HfSe2 in P63/mmc, no. 194 was studied in HSE06+D3(BJ), where its calculated band gap equals 0.2 eV. In experiments on HfSe2 (P-3m1), the band gap is 1.0 eV (295 K, scanning tunnelling spectroscopy).

Ir3Co4Ru in Pmmm, no. 47 was studied in MACE-MPA-0 (machine-learned potential), where its lowest optical phonon at the zone centre (negative if imaginary) equals 88.29 cm⁻¹.

Cu5MnSb in P4/mmm, no. 123 was studied in DFT (LDA), where its density of states within about 0.2 eV of the Fermi level equals 0.489 states/eV per atom, its spin polarisation near the Fermi level equals -29.26 %, its largest spin moment on one atom equals 3.370 μB, its magnetocrystalline anisotropy (positive for an easy axis) equals 0.020 meV/atom, its magnetocrystalline anisotropy per volume (positive for an easy axis) equals 0.234 MJ/m³ and its orbital moment of the most magnetic element equals 0.016 μB.

Within DFT-r2SCAN, o-HfO2 in Pca21, no. 29 (shear strain of +3.38% between the [010] and [001] directions) is found to have an energy relative to the unstrained cell of 3.854 meV/atom and a shear stress of 3.274 GPa.

Within r²SCAN+rVV10, L10 IrTi (+1.6% strain applied along the [110] axis) is found to have a density of states within about 0.2 eV of the Fermi level of 0.880 states/eV per atom, a mean Fermi velocity of 4.428 10⁵ m/s, an energy relative to the unstrained cell of 2.287 meV/atom and a uniaxial stress, positive in tension of 3.106 GPa.

Within PET-MAD-S 1.6 (machine-learned potential), GeIn2Te4 in I-4, no. 82 (remark: without LO-TO splitting) is found to have a top optical phonon of 166 cm-1.

Y2Hf3N4 in P-3m1 was studied in PET-OMat-S (machine-learned potential), where its elastic constant C44 equals 99.09 GPa, its Poisson's ratio (Hill average) equals 0.237, its longitudinal speed of sound in a polycrystal equals 5.730 km/s, its transverse speed of sound in a polycrystal equals 3.363 km/s and its elastic Debye temperature equals 458.6 K.

Al5N4P in I-4m2, no. 119 was studied in DFT-PBEsol, where its calculated band gap equals 0.0 eV.

Within DFT-PBEsol, BiCa2I in R-3m, no. 166 (remark: doubtful) is found to have a mean electronic relative permittivity of 7.904 and a long-wavelength refractive index (mean over directions) of 2.811.

Within DFT-r2SCAN, BSc3Al3Sb7 in R3m, no. 160 is found to have an energy of formation of -0.2 eV/atom.

ordered Mg0.8Zn0.2S in R3m, no. 160 was studied in PET-OMAD-S (machine-learned potential) (remark: without LO-TO splitting), where its top optical phonon equals 410 cm-1.

Within PET-OMAD-S (machine-learned potential), ordered Ba0.5Ca0.5HgBi2 in Imma, no. 74 is found to have an energy of formation of -0.5 eV/atom.

RhCo2W in I4/mmm, no. 139 (pressurized to 5 GPa) was studied in DFT-PBEsol, where its net moment equals 0.0 μB/atom.

Within rev-vdW-DF2, WSTe in P63mc, no. 186 is found to have a shear modulus (Hill average) of 41.20 GPa, a Young's modulus (Hill average) of 98.21 GPa, an elastic constant C11 of 185.5 GPa, an elastic constant C12 of 35.13 GPa and an elastic constant C13 of 12.96 GPa.

SnCuBaF6 in C2, no. 5 was studied in DFT-HSE06, where its onset of strong absorption (10 per μm) equals 6.055 eV, its reflectance at 589 nm equals 4.954 %, its refractive index at 589 nm equals 1.573, its extinction coefficient at 589 nm equals 0.000, its refractive index at 193 nm equals 1.859 and its extinction coefficient at 193 nm equals 0.329.

Within DFT (LDA), Li4SrP2 in Cmmm, no. 65 is found to have a volume of 18 Å³/atom.